Calculated properties

[GGA-PBE] titanium (Ti) (P6/mmm), (11-20) surface, 9.0 Å film (remark: doubtful: it includes the strain energy of another functional's geometry): E_surf = 2.03 J/m^2; vs experiment: Ti (P63/mmc): mean surface energy = 1.7 J/m²
[GGA-PBE] In2Ga3AlP6 (Pm): density = 3.989 g/cm3, average nearest-neighbor distance = 2.415 angstrom, cell length a = 6.930 angstrom, b-axis length = 3.994 angstrom, unit-cell edge length c = 9.802 angstrom, β (conventional cell) = 90.11 deg
[LDA] niobium arsenide (NbAs) (I4_1md), (100) surface, 5.2 Å film: calculated band gap = 0.00 eV; vs experiment: bulk NbAs (I41md): band gap = 0 eV (a metal, no gap)
[MACE-MPA-0+D3(BJ) (machine-learned potential)] ordered Hf0.5Zr0.5O2 (P2_1/m): average volume per atom = 11.3 Å^3/atom
[PBE+D3] ordered Mg0.5Zn0.5Se (P3m1), (11-20) surface, 8.3 Å film (remark: doubtful: it includes the strain energy of another functional's geometry): E_surf = 0.50 J/m^2
[optB88-vdW] Zr2SnPtS8 (C2/m), two-dimensional (2D) nanosheet, 2 layers: mh* (harmonic average over directions) = 1.803 m₀
[LDA] TiGeO4 (Cmmm), neutral Ge vacancy (V(Ge)), 24-atom cell: cell spin magnetic moment = 3.999 Bohr magnetons, largest local spin magnetic moment μ_spin = 1.033 Bohr magnetons
[GGA-PBEsol] NaLiGeTeO6 (R3), vanadium-on-Ge substitution, 1 in 4 (remark: doubtful: two programs disagree under PBEsol): substitution energy E_sub = -1.69 eV
[HSE06@PBE] β-Ge3N4 (P63/m), (0001) surface, 6.2 Å film: calculated band gap = 2.11 eV
[MACE-MPA-0 (machine-learned potential)] B20 manganese monosilicide (P2_13): average volume per atom = 11.8 Å^3/atom; vs experiment: volume = 11.82 Å³/atom (diffraction)
[LDA] Ni2GeSi (Pmn21), (010) surface, 16.2 Å film: DOS near EF (about ±0.2 eV) = 0.445 states/eV per atom
[MACE-MPA-0 (machine-learned potential)] CsAuO (Cmcm), (100) surface, 8.7 Å film: E_surf = 0.24 J/m^2